In experiments on bulk TiTe2 (P-3m1), the band gap is 0 eV (metallic, no gap). According to rev-vdW-DF2, a freestanding sheet of 1T-TiTe2 (P-3m1, No. 164) (number of layers: 3) has a calculated energy gap of 0.00 eV.

At the GAM level, MgCo5Ga4 (P4/mmm) (remark: doubtful: it includes the strain energy of another functional's geometry) shows an E_form of -0.31 eV atom⁻¹.

According to DFT (PBEsol), neutral V(Ti) in BaTi2Nb2O6 (P4/mmm, No. 123) (33-atom supercell) has a calculated energy gap between occupied and unoccupied states of 0.000 eV.

According to DFT (r2SCAN), the CaMgZn2Al (100) surface (I-4m2, No. 119) (6.3 Å thick film) has a surface energy of 1.00 J/m².